Simulation summary

Cu2AgCo2 [I4mm]; PBEsol; net moment 0.6 μB/atom
CrCa2P3 [P-1], ε_biax = -2% in the (001) plane; PET-OMAD-S (machine-learned potential); energy relative to the unstrained cell 3.746 meV/atom; mean in-plane stress, positive in tension -1.692 GPa
C7H8S [P21], +2.4% biaxial strain in the (010) plane; r²SCAN+D4; hole mass (harmonic mean over directions) 5.197 m_e
SnVO4 [Pmc21]; PBEsol (remark: doubtful: the gap is so narrow that the bands may be crossed or inverted); computed band gap 0.1 eV
Al3In2As4Sb [Imm2]; HSE06; computed band gap 1.2 eV
ordered MgSe0.5S0.5 [P-4m2], uniaxial strain ∥ [100]: -3%; r2SCAN (remark: doubtful); hole mass (harmonic mean over directions) 0.639 m_e
MgCd4S3Se2 [R3m]; PBEsol; volume 26 Å³/atom
V2N [P42/mnm]; mBEEF; energy of formation -0.9 eV/atom; vs experiment: V2N (P-31m): formation enthalpy = -264.5 kJ/mol (298 K)
MnIr2Si [Fm-3m]; HSE06; density of states within about 0.2 eV of the Fermi level 0.238 states/eV per atom; spin polarisation near the Fermi level 99.72 %; largest spin moment on one atom 4.050 μB
β-TeO2 [Pbca], at 2 GPa; rev-vdW-DF2; mean electron mass 0.51 m_e
VSr2GeO6 [Fm-3m], strained +2.25% in shear between [001] and [110]; MVS (remark: doubtful: the cells may differ in a second way, such as a distortion that only some of them made, so their differences needn't come from the stated change); computed band gap 0.0 eV
W2MoHfSi4 [Pmmm]; LDA; density of states within about 0.2 eV of the Fermi level 0.599 states/eV per atom
Al6Mn5 [Immm]; r2SCAN (remark: doubtful); volume 14 Å³/atom
NbRb3O4 [I-42m], under biaxial strain of +4.5% in the (100) plane, other dimensions fixed; HSE06; computed smallest direct gap 4.421 eV; energy relative to the unstrained cell 17.53 meV/atom; mean in-plane stress, positive in tension 2.377 GPa
MnUBa2S6 [Fm-3m], uniaxial strain ∥ [110]: +1%; PBEsol; density 5.291 g/cm³; mean distance to the nearest neighbour 2.625 Å; shortest distance from U to its first shell of neighbours 2.514 Å; longest distance from U to its first shell of neighbours 2.521 Å; mean transverse strain -0.314 %
Al2ScBaO6 [R-3]; r2SCAN; energy of formation -3.1 eV/atom
C6H4F4Br2P2 [P-1], under 4.5 GPa pressure; LDA; computed band gap 2.1 eV
SnPSe [Pnna], ε_biax = -1% in the (001) plane; N12-SX; computed smallest direct gap 2.259 eV
Au5CoNi2 [I4/mmm]; PBEsol; density 16.43 g/cm³; mean distance to the nearest neighbour 2.737 Å; lattice constant a 5.544 Å; lattice constant c 7.638 Å; mean distance from the Au site to its 12 nearest neighbours 2.748 Å
AgAu5Pd6 [P2/m]; HSE06; density of states within about 0.4 eV of the Fermi level 0.426 states/eV per atom
Pt3Ta [Pm-3m], ε_biax = +2% in the (110) plane; WC; volume 16 Å³/atom; vs experiment: unstrained Pt3Ta (Pmmn): volume = 15.39 Å³/atom (diffraction)
MoNbSeTe3 [P-6m2], uniaxial strain ∥ [1-100]: -2.25%; r²SCAN+rVV10; density of states within about 0.4 eV of the Fermi level 0.549 states/eV per atom; energy relative to the unstrained cell 4.492 meV/atom; uniaxial stress, positive in tension -2.401 GPa
ordered FeSn1.25Si0.75 [C2]; PBEsol (remark: doubtful: the average over energy may be far from the value at the Fermi level itself, and can even change the other way); density of states within about 0.4 eV of the Fermi level 0.471 states/eV per atom
AlNbTi2 [P4/mmm], at the lattice parameters of Ti2MoAl; r²SCAN+SOC; density of states within about 0.2 eV of the Fermi level 0.953 states/eV per atom; mean Fermi velocity 3.688 10⁵ m/s
In3NaP2Te2 [P-4m2]; N12 (remark: doubtful: the cell is unstable against strain in DFT); elastic constant C44 9.13 GPa; Poisson's ratio (Hill average) 0.344; longitudinal speed of sound in a polycrystal 3.534 km/s; transverse speed of sound in a polycrystal 1.725 km/s; elastic Debye temperature 184.3 K
PtSn2HfS8 [P2/m], at the lattice parameters of HfSn2PtSe8; HSE06+D3(BJ); computed smallest direct gap 1.566 eV
ordered Sn0.2Ge0.2Si0.6 [C2/m]; GFN1-xTB (tight binding); shear modulus (Hill average) 33.99 GPa; Young's modulus (Hill average) 88.81 GPa; Poisson's ratio (Hill average) 0.307; Vickers hardness (empirical estimate) 5.132 GPa; longitudinal speed of sound in a polycrystal 5.674 km/s; transverse speed of sound in a polycrystal 2.997 km/s
InAl2PtSr3Si2 [Amm2]; PET-OMAD-S (machine-learned potential) (remark: without LO-TO splitting); top optical phonon 279 cm-1
Ag2Pd5Te [I4mm], uniaxial strain ∥ [001]: -2.4%; HISS; computed band gap 0.0 eV
Cu2SrO3 [Cmmm], uniaxial strain ∥ [001]: -1.5%; PBEsol+DMFT; computed band gap 1.4 eV
GaCr2C MAX phase [P63/mmc]; PET-OMat-S (machine-learned potential); volume 11 Å³/atom
Zn2Cd2TeS3 [Cm]; PBEsol; volume 24 Å³/atom